First-principles data

According to hybrid DFT (HSE06), ZrLaSbO6 (P312) has a theoretical lowest direct bandgap of 5.079 eV. According to optB86b-vdW, hydrogen bromide phase III (Cmc21) has a theoretical lowest direct bandgap of 4.503 eV. According to PBE0, AlIn5P4Sb2 (P3m1) (remark: doubtful: the run may have ended in a false, metastable or unconverged electronic or spin state) has a theoretical lowest direct bandgap of 0.397 eV. At the M06-SX level, BiAg5F8 (C2/m) (in the Ag5InF8 lattice) shows a theoretical lowest direct bandgap of 3.588 eV. At the hybrid DFT (HSE06) level, B1 zinc monoxide (ε_[111] = -1.5%, uniaxial) shows a theoretical lowest direct bandgap of 3.919 eV. In the lab, unstrained ZnO (P63mc) shows a band gap of 3.2 eV (300 K). According to hybrid DFT (HSE06), AlZnPSe (R3m) ((0001) plane strained biaxially by +0.8%) has a theoretical lowest direct bandgap of 3.072 eV. At the DFT-PBEsol level, cubic perovskite YbCsCl3 (Pm-3m) (ε_[110] = +1.6%, uniaxial) (remark: doubtful; 4f levels left out) shows a theoretical lowest direct bandgap of 5.504 eV. According to HISS, TiSnS2Se2 (C2) has a theoretical lowest direct bandgap of 2.905 eV. According to DFT-PBEsol, Sc2Ag2S3Se (C2) has a theoretical lowest direct bandgap of 1.954 eV. At the hybrid DFT (HSE06) level, Ga2In3P2Sb3 (C2) shows a theoretical lowest direct bandgap of 0.816 eV. At the GW (G0W0 from r2SCAN) level, CuYSeTe (R-3m) shows a theoretical lowest direct bandgap of 2.487 eV. According to HSE06+D3, Sc2CF2 (R-3m) has a theoretical lowest direct bandgap of 2.407 eV. According to evGW0@r2SCAN, h-boron nitride (P63/mmc) ([1-100] axis strained by +3.6%, remaining dimensions unchanged) has a theoretical lowest direct bandgap of 6.391 eV. In the lab, BN (hexagonal (h-BN), P63/mmc) shows a smallest direct gap of 6.45 eV (film, doped, 300 K, photocurrent excitation spectroscopy). According to HSE12, platinum disulphide (Fd-3m) has a theoretical lowest direct bandgap of 2.509 eV. According to TM, Ca2SrBaP2O (I4mm) (ε_[001] = +0.5%, uniaxial) has a theoretical lowest direct bandgap of 0.804 eV. At the hybrid DFT (HSE06) level, AgLiO2 (C2/m) shows a theoretical lowest direct bandgap of 2.584 eV.